BaYb6Si7O24 (P21/m): calculated and measured properties

Volume: calculated: r²SCAN 12.94 Å³/atom | measured: 12.92 Å³/atom (diffraction)